{"formula": "TiNbSi4", "sg": "Amm2, #38", "xc": "AM05", "remark": "doubtful: it includes the strain energy of another functional's geometry", "formation energy per atom [eV/atom]": -0.63}
{"formula": "Al3Ga3Zr2", "sg": "I-4m2, #119", "xc": "PET-OMAD-S (machine-learned potential)", "elastic stiffness coefficient c44 [GPa]": 71.74, "isotropic Poisson ratio (VRH)": 0.211, "speed of sound (longitudinal, polycrystalline) [km/s]": 5.698, "polycrystalline shear wave velocity [km/s]": 3.449, "θD from the mean sound velocity [K]": 443.8}
{"formula": "La2GeI2", "sg": "R-3m", "xc": "r²SCAN+D3(BJ)", "remark": "doubtful", "direction-averaged hole mass mh (harmonic mean) [m₀]": 0.880}
{"formula": "Bi2Mg2Sr", "sg": "P-3m1, #164", "xc": "r²SCAN", "calculated density [g/cc]": 5.752, "mean NN distance [Å]": 3.038, "length of lattice vector a [Å]": 4.809, "lattice constant c [Å]": 7.989, "⟨dNN⟩ (Sr site, 6-fold coordination) [Å]": 3.443}
{"formula": "Ni2Y2SiTe", "sg": "R3m, #160", "case": "-3% biaxial strain in the (0001) plane", "xc": "LDA", "ΔE vs. the undeformed cell [meV per atom]": 17.61, "average in-plane normal stress (+ tensile, − compressive) [GPa]": -4.803}
{"formula": "CV2", "sg": "P-3m1, #164", "experimental value": "CV2 (Pbcn): volume 10.99 Å³/atom (diffraction)", "xc": "GGA-PBEsol", "volume [Å³ per atom]": 10.6}
{"formula": "magnesium zirconate (MgZrO3)", "sg": "Cm, #8", "case": "-1.2% biaxial strain in the (001) plane", "xc": "rigid-ion Morse (force field)", "ΔE vs. the undeformed cell [meV per atom]": 2.990, "average in-plane normal stress (+ tensile, − compressive) [GPa]": -3.311}
{"formula": "WNbSe3S", "case": "ultrathin sheet, +3.2% biaxial strain in its plane", "xc": "GGA-PBEsol", "electron work function [eV]": 5.60}